Simulation summary

We ran DFT-r2SCAN on the Mn-Pt compound MnPt (Pmma, no. 51) and found that its volume is 15.0 Å3/atom. Measurements on MnPt (P4/mmm) find a volume of 14.66 Å³/atom (diffraction).
When the Mg-Zn-Cd compound Mg$_3$ZnCd (Imm2, no. 44) (under 1.5 GPa pressure) is calculated with rMS-RPBEl, the volume is 20.7 Å3/atom.
When MgRbSbI$_6$ (P312, no. 149) is calculated with DFT-HSE06, the volume is 46.9 Å3/atom.
When yttrium scandium gold germanide (YScAu$_2$Ge$_2$) (P3m1, no. 156) (under biaxial strain of +1.6% in the (0001) plane, other dimensions fixed) is calculated with PET-OMat-S (machine-learned potential) (remark: without LO-TO splitting), the maximum zone-center phonon frequency (no LO-TO splitting) is 212 cm^-1.
We ran r2SCAN-L on lanthanum copper nickel phosphide (LaCuNiP$_2$) (I$\bar{4}$m2, no. 119) and found that its DOS near E$_F$ (about ±0.2 eV) is 0.496 states/eV per atom.
We ran DFT-HSE06 on Al$_2$InAsSb$_2$ (P3m1, no. 156) and found that its calculated band gap E$_g$ is 0.42 eV.
When AgPS (Pnma, no. 62) (under 4.5 GPa pressure) is calculated with DFT (LDA), the volume is 18.6 Å3/atom.
We ran r2SCAN+D3(BJ) on Sc$_2$Sr$_3$O$_5$S (P4/mmm, no. 123) and found that its lowest zone-centre optic mode frequency (negative when imaginary) is 44.32 cm^-1, its average high-frequency dielectric constant is 4.209, its isotropically averaged refractive index n(λ → ∞) is 2.052 and its birefringence Δn (n$_e$ − n$_o$) is -0.009.
When tungsten oxide (WO$_3$) (P$\bar{4}$2$_1$m, no. 113) is calculated with DFT-PBEsol, the volume is 13.9 Å3/atom. Experimentally, WO3 (P21/c) has a volume of 13.24 Å³/atom (diffraction).
When NbZrCSi (P$\bar{3}$m1, no. 164) (at the lattice parameters of ZrNbCGe) is calculated with DFT-r2SCAN, the average nearest-neighbor distance ⟨d$_{NN}$⟩ is 2.386 angstrom and the mean Si-site bond distance (CN = 6) is 2.787 angstrom.
We ran DFT-HSE06 on manganese iron telluride (MnFeTe$_2$) (P$\bar{4}$m2, no. 115) and found that its magnetization M is 1.71 μB per atom.
When NbZnLaPbO$_6$ (R3, no. 146) is calculated with RS-DDH, the calculated band gap E$_g$ is 4.60 eV.
When monoclinic ordered GeS0.2Se0.2Te0.6 (Cm) ((001) biaxial strain, ε = -2%) is calculated with DFT-PBEsol (remark: without LO-TO splitting), the maximum zone-center phonon frequency (no LO-TO splitting) is 230 cm^-1.
When ZrNi2Zn3 (P6/mmm) is calculated with SOGGA, the (ρλ)_c is 8.015 10⁻¹⁶ Ω m².
We ran DFT-r2SCAN on barium scandium bismuth oxide (Ba$_2$ScBiO$_6$) (R$\bar{3}$, no. 148) ((0001)-plane biaxial strain: +2%) and found that its volume is 15.2 Å3/atom.
When cesium cadmium gallium chloride (CsCdGaCl$_6$) (P312, no. 149) is calculated with MACE-MPA-0+D3(BJ) (machine-learned potential), the VRH shear modulus G is 7.13 GPa, the E$_{Hill}$ is 18.84 GPa, the stiffness matrix element C11 is 35.89 GPa, the stiffness matrix element C12 is 18.56 GPa, the stiffness matrix element C13 is 10.70 GPa and the stiffness matrix element C33 is 18.83 GPa.
We ran optPBE-vdW on the Al-Ga compound Al$_3$Ga (Pm$\bar{3}$m, no. 221) (remark: without LO-TO splitting) and found that its maximum zone-center phonon frequency (no LO-TO splitting) is 267 cm^-1.
When the Ta-Ir compound Ta$_3$Ir (Pm$\bar{3}$n, no. 223) is calculated with WC, the DOS near E$_F$ (about ±0.2 eV) is 0.397 states/eV per atom.
When LaCoNiB2 (I-4m2) is calculated with DFT-PBEsol, the stiffness matrix element C33 is 191.9 GPa, the stiffness matrix element C44 is 81.77 GPa, the Drude plasma energy ħω_p averaged over directions is 4.003 eV, the in-plane Drude plasma frequency is 3.494 eV, the c-axis Drude plasma frequency is 4.865 eV and the bulk resistivity × MFP, directional mean is 13.94 10⁻¹⁶ Ω m².
When the Sr-Ca-Ga compound SrCa$_2$Ga$_4$ (Immm, no. 71) is calculated with r2SCAN+D4, the calculated band gap E$_g$ is 0.00 eV.
We ran DFT-PBEsol on SnGeC (P3m1) and found that its lowest zone-centre optic mode frequency (negative when imaginary) is -399.8 cm^-1.
We ran DFT-HSE06 on the La-Ir-Ga compound LaIrGa$_5$ (P4/mmm, no. 123) (at the lattice parameters of LaCoGa$_5$) and found that its DOS near E$_F$ (about ±0.2 eV) is 0.250 states/eV per atom.
We ran DFT (LDA) on AgBC$_4$N$_4$ (P$\bar{4}$3m, no. 215) (uniaxial strain ∥ [001]: -2%) and found that its average high-frequency dielectric constant is 2.532, its isotropically averaged refractive index n(λ → ∞) is 1.591 and its birefringence Δn (n$_e$ − n$_o$) is -0.013.
We ran MS-PBEl on indium gallium aluminum arsenide (InGa$_2$Al$_3$As$_6$) (Pmm2, no. 25) and found that its volume is 24.2 Å3/atom.
We ran MS-B86bl on NbTa4 (I4/mmm) and found that its DOS near E$_F$ (about ±0.2 eV) is 1.337 states/eV per atom.
We ran r2SCAN+SOC on CrB-type YGe (Cmcm, no. 63) (uniaxial strain ∥ [100]: -2.4%) and found that its DOS near E$_F$ (about ±0.2 eV) is 0.491 states/eV per atom, its average Fermi velocity is 4.677 10⁵ m/s and its uniaxial stress σ (positive in tension) is -3.044 GPa.
When copper scandium indium oxide (Cu$_3$Sc$_2$InO$_6$) (C2/m, no. 12) is calculated with DFT-r2SCAN, the density ρ is 5.163 g/cm³, the average nearest-neighbor distance ⟨d$_{NN}$⟩ is 1.910 angstrom, the lattice parameter a is 5.639 angstrom, the b-axis lattice constant is 9.770 angstrom, the c-axis lattice parameter is 6.035 angstrom and the conventional-cell β is 108.1 °.
We ran DFT-PBEsol on indium gallium aluminum arsenide (In$_2$Ga$_5$AlAs$_8$) (P3m1, no. 156) and found that its stiffness matrix element C44 is 28.56 GPa, its Voigt-Reuss-Hill Poisson ratio ν$_{VRH}$ is 0.269, its empirically predicted hardness H$_V$ is 5.283 GPa, its v$_L$ (polycrystal) is 4.614 km/s, its transverse wave speed c$_T$ in a polycrystalline solid is 2.594 km/s and its elastic-constant Debye temperature T$_D$ is 297.7 K.
We ran DFT-r2SCAN on cesium rubidium sulfide (Cs$_3$RbS$_2$) (P$\bar{4}$m2, no. 115) (under 0.5 GPa pressure) (remark: without LO-TO splitting) and found that its maximum zone-center phonon frequency (no LO-TO splitting) is 182 cm^-1.
We ran DFT-PBEsol on Ba$_4$SeTe$_3$ (Cmmm, no. 65) ((001)-plane biaxial strain: +0.8%) and found that its lowest zone-centre optic mode frequency (negative when imaginary) is 42.85 cm^-1, its average high-frequency dielectric constant is 6.065 and its isotropically averaged refractive index n(λ → ∞) is 2.463.
When magnesium yttrium nitride (MgY$_2$N) (P6$_3$/mmc, no. 194) is calculated with DFT-r2SCAN, the formation energy is -0.92 eV atom⁻¹.
When L12 Au$_3$Pd is calculated with DFT-r2SCAN, the volume is 16.8 Å3/atom.